| Formula | Space group | experiment | Theory | Mean atomic volume [Å^3/atom] |
|---|---|---|---|---|
| Pt2RhFe3 | P4/mmm | - | r2SCAN | 13.7 |
| Cr2NaRb3Br9 | P-3m1 | - | r²SCAN+U+rVV10 | 29.8 |
| Sn2PdCa2 | C2/m | - | r2SCAN | 25.8 |
| Np2ONS | P3m1 | - | r2SCAN | 17.5 |
| AlCo6Y12 | Im-3 | - | r2SCAN | 24.1 |
| BiLiFr2I6 | Fm-3m | - | r²SCAN+rVV10 | 43.1 |
| CsMnCmSe3 | Cmcm | - | r²SCAN+rVV10 | 31.1 |
| Na8Ti5O14 | P-1 | - | r2SCAN | 11.6 |
| CuNi4Co2 | R-3m | - | r2SCAN | 10.7 |
| RhTiSi2 | Pnma | - | r2SCAN | 14.0 |
| Ag2PdRhBa6 | P21/c | - | r2SCAN | 40.0 |
| Y6O5F8 | P21212 | - | r2SCAN | 13.1 |
| K2Cu(SeO4)2·6H2O | P21/c | volume = 11.17 Å³/atom (diffraction) | r2SCAN | 11.1 |
| CrRbP2Se4S3 | C2 | - | r²SCAN+rVV10 | 25.7 |
| RhMnZrHf | F-43m | - | r2SCAN | 16.6 |
| Cu4PtSr | P-6m2 | - | r2SCAN | 16.2 |